Simulation summary

| compound | space group | measured | functional | remark | maximum zone-center phonon frequency (no LO-TO splitting) [cm^-1] |
|---|---|---|---|---|---|
| nickel pyrophosphate | C2/m | - | r2SCAN+U | without LO-TO splitting | 1166 |
| FeAs4 | C2/m | - | r2SCAN meta-GGA | without LO-TO splitting | 300 |
| Ag<sub>2</sub>GeO<sub>6</sub>Te | P-31c | - | r2SCAN meta-GGA | without LO-TO splitting | 694 |
| NiO<sub>6</sub>Sr<sub>2</sub>Te | I4/m | NiO6Sr2Te (C2/m): highest zone-centre phonon 762 cm⁻¹ (powder, Raman) | r2SCAN+U | without LO-TO splitting | 745 |
| Cl<sub>6</sub>FeZr | C2/c | - | r2SCAN+U+rVV10 | has imaginary modes; without LO-TO splitting | 358 |
| half-Heusler BiNiSc | - | - | r2SCAN meta-GGA | without LO-TO splitting | 221 |
| MgBr<sub>2</sub>·2H<sub>2</sub>O | C2/m | - | r2SCAN+rVV10 | without LO-TO splitting | 3588 |
| Ag<sub>2</sub>Cr<sub>3</sub>S<sub>8</sub>Sb | R-3m | - | r2SCAN meta-GGA | without LO-TO splitting | 378 |
| ordered LiTa<sub>0.5</sub>Nb<sub>0.5</sub>O<sub>3</sub> | P4mm | - | r2SCAN meta-GGA | without LO-TO splitting | 915 |
| CaF<sub>6</sub>MgSn | P312 | - | r2SCAN meta-GGA | has imaginary modes; without LO-TO splitting | 414 |
| O<sub>6</sub>TaV<sub>2</sub> | Amm2 | - | r2SCAN+U | without LO-TO splitting | 825 |
| Al<sub>2</sub>Ga<sub>2</sub>O<sub>9</sub>Sb<sub>2</sub> | Pbam | - | r2SCAN meta-GGA | without LO-TO splitting | 890 |
| B<sub>3</sub>Ba<sub>3</sub>InO<sub>9</sub> | R-3 | - | r2SCAN meta-GGA | without LO-TO splitting | 1277 |
| AgAs<sub>2</sub>O<sub>8</sub>Ta | P-3m1 | - | r2SCAN meta-GGA | has imaginary modes; without LO-TO splitting | 1051 |
| Ba<sub>2</sub>S<sub>2</sub>SiTe<sub>2</sub> | P2<sub>1</sub>/m | - | r2SCAN+rVV10 | without LO-TO splitting | 511 |
| BaMg2S3 | Immm | - | r2SCAN meta-GGA | without LO-TO splitting | 342 |
| CoF<sub>6</sub>Ti | C2/m | - | r2SCAN+U | has imaginary modes; without LO-TO splitting | 657 |
| LaN<sub>3</sub>V | P1 | - | r2SCAN meta-GGA | without LO-TO splitting | 952 |
| BaF<sub>5</sub>Fe | P2<sub>1</sub>/c | - | r2SCAN+U | without LO-TO splitting | 567 |
| ordered SnTe<sub>0.5</sub>S<sub>1.5</sub> | C2/m | - | r2SCAN+rVV10 | without LO-TO splitting | 312 |
| magnesium sulfide | R3m | MgS (Fm-3m): highest zone-centre phonon 240 cm⁻¹ (infrared spectroscopy) | r2SCAN meta-GGA | without LO-TO splitting | 378 |
| ilmenite-type MnGeO3 | R-3 | - | r2SCAN+U | without LO-TO splitting | 699 |
| In<sub>2</sub>Se<sub>3</sub>TeZn | P1 | - | r2SCAN+rVV10 | without LO-TO splitting | 212 |
| LaGaZrO5 | C2/c | - | r2SCAN meta-GGA | has imaginary modes; without LO-TO splitting | 800 |
| potassium fluoroselenite | P2<sub>1</sub>/m | - | r2SCAN meta-GGA | has imaginary modes; without LO-TO splitting | 908 |
| B<sub>6</sub>O<sub>13</sub>Zn<sub>4</sub> | I-43m | - | r2SCAN meta-GGA | without LO-TO splitting | 1085 |
| Bi<sub>2</sub>ClGdO<sub>4</sub> | P4/mmm | - | r2SCAN meta-GGA | without LO-TO splitting | 540 |
| ordered BaSe<sub>1.5</sub>S<sub>0.5</sub> | P1 | - | r2SCAN+rVV10 | without LO-TO splitting | 356 |
| potassium pyrosulfate | C2/c | - | r2SCAN meta-GGA | without LO-TO splitting | 1290 |
| Ba<sub>3</sub>Nb<sub>2</sub>O<sub>9</sub>Sr | P6<sub>3</sub>/m | - | r2SCAN meta-GGA | without LO-TO splitting | 807 |
| luzonite-type Ga<sub>0.75</sub>Al<sub>0.25</sub>As | - | - | r2SCAN meta-GGA | without LO-TO splitting | 360 |
| CuSbTe2 | Pnma | - | r2SCAN+rVV10 | without LO-TO splitting | 183 |